Computed values

AlPd3Sr3 (space group #12) by r²SCAN → volume 26 A^3/atom
Mn2KCs3Br8 (space group #164) by r2SCAN+U+rVV10 → volume 39 A^3/atom
Ag2Sr8Ge (space group #8) by r²SCAN → volume 42 A^3/atom
Rb7NaZn2O6 (space group P-1) by r²SCAN → volume 21 A^3/atom
Pt3Mn (space group #194) by r²SCAN → volume 15 A^3/atom; vs lab value: Pt3Mn (Pm-3m): volume 14.83 Å³/atom (diffraction)
GdAuPb (space group F-43m) by r²SCAN → volume 27 A^3/atom; vs lab value: volume 25.91 Å³/atom (diffraction)
TiTeO3F2 (space group #11) by r2SCAN+rVV10 → volume 14 A^3/atom
Li2TeI6 (space group #148) by r2SCAN+rVV10 → volume 35 A^3/atom
ZnLa2Ca (space group #99) by r²SCAN → volume 32 A^3/atom
Pd5Sc6Ge (space group #10) by r²SCAN → volume 18 A^3/atom
YScNi2Sb2 (space group Pm) by r²SCAN → volume 20 A^3/atom
NpRb2F6 (space group #162) by r²SCAN → volume 22 A^3/atom